DFT results

MoSiC2 (P3m1); PBEsol; mass per unit volume 5.346 g/cm^3; ⟨dNN⟩ 1.926 Å; lattice constant a 3.095 Å; c 5.542 Å; mean bond length between the Mo site and its 4 nearest neighbours 2.038 Å
GeBi2Sb2Se7 (P3m1); LDA (remark: doubtful: it includes the strain energy of another functional's geometry); E_form -0.28 eV atom⁻¹
SiO2 (P6_422); PBEsol; mean atomic volume 13.8 Å³ per atom; vs measured: volume = 13.23 Å³/atom (diffraction)
Mn2AlSb (P2_1), +2% [001] uniaxial strain; PBE; DOS near EF (about ±0.2 eV) 0.529 states/eV per atom; spin polarisation near the Fermi level -39.34 %; max. atomic spin moment ms 2.434 Bohr magnetons; elastic strain energy 2.603 meV atom⁻¹; uniaxial stress (+ tensile, − compressive) 2.785 GPa
In3P2Sb (Imm2); PBE+D3(BJ); lowest optical-branch frequency at the BZ center (negative for an imaginary mode) 44.05 cm⁻¹
Au (I4/mmm); PET-OMat-S (machine-learned potential) (remark: doubtful: it relaxed to a cell whose proportions differ from the given one's by over 8%); C44 36.48 GPa; isotropic Poisson ratio (VRH) 0.454; vs measured: Au (fcc (A1), Fm-3m): Poisson's ratio = 0.424
K2SrNiN6O12 (Fm-3), at 3 GPa; PBEsol; mean atomic volume 12.0 Å³ per atom; vs measured: K2SrNiN6O12 (Fm-3) at ambient pressure: volume = 13.18 Å³/atom (diffraction)
LiH (Fm-3m), +2% biaxial strain in the (001) plane; PET-OMAD-S (machine-learned potential); mean atomic volume 8.0 Å³ per atom; vs measured: unstrained LiH (Fm-3m): volume = 8.45 Å³/atom (diffraction)
simple cubic Sn; r2SCAN; DOS near EF (about ±0.4 eV) 0.533 states/eV per atom; Γ-point frequency of the computational cell's topmost phonon branch 112.4 cm⁻¹
HfO2 (Pca2_1); HSE06@PBE; calculated electronic band gap 6.30 eV; vs measured: HfO2 (phase not stated): band gap = 5.8 eV
Cu (Fm-3m); PBE; DOS near EF (about ±0.2 eV) 0.296 states/eV per atom; average band velocity magnitude at EF 11.14 10⁵ m/s; shear modulus (VRH average) 50.21 GPa; Young's modulus (Voigt–Reuss–Hill average) 134.6 GPa; C11 166.4 GPa; C12 127.7 GPa; vs measured: shear modulus = 44.1 GPa (polycrystal, 298 K, annealed), Young's modulus = 130 GPa (fcc, 298 K), C11 = 168 GPa (fcc, single crystal), C12 = 123 GPa (fcc, single crystal, 298 K)
InPNi2O6 (R3); CHGNet 0.3.0 (machine-learned potential) (remark: without LO-TO splitting); highest optical phonon frequency at Γ 737 cm⁻¹
Ti2Cl3Br3, freestanding sheet; LDA; lowest optical-branch frequency at the BZ center (negative for an imaginary mode) -48.37 cm⁻¹
Ti (Im-3m); PBE; DOS near EF (about ±0.2 eV) 2.163 states/eV per atom; average band velocity magnitude at EF 3.079 10⁵ m/s; ħω_p (directional average) 6.163 eV; mean ρ0 × λ over crystal directions 4.567 10⁻¹⁶ Ω m²; vs measured: Ti (P63/mmc): plasma energy = 2.52 eV (Drude fit by eye to infrared optical constants)
Ge2SeTe (Cm), +1.5% [010] uniaxial strain; rev-vdW-DF2; calculated minimum direct band gap 0.583 eV
KNaTiO3 (C2/c), under uniaxial strain of +3% in the [010] direction, other dimensions fixed; PBEsol (remark: doubtful); directionally averaged hole effective mass (harmonic mean) 2.422 m_0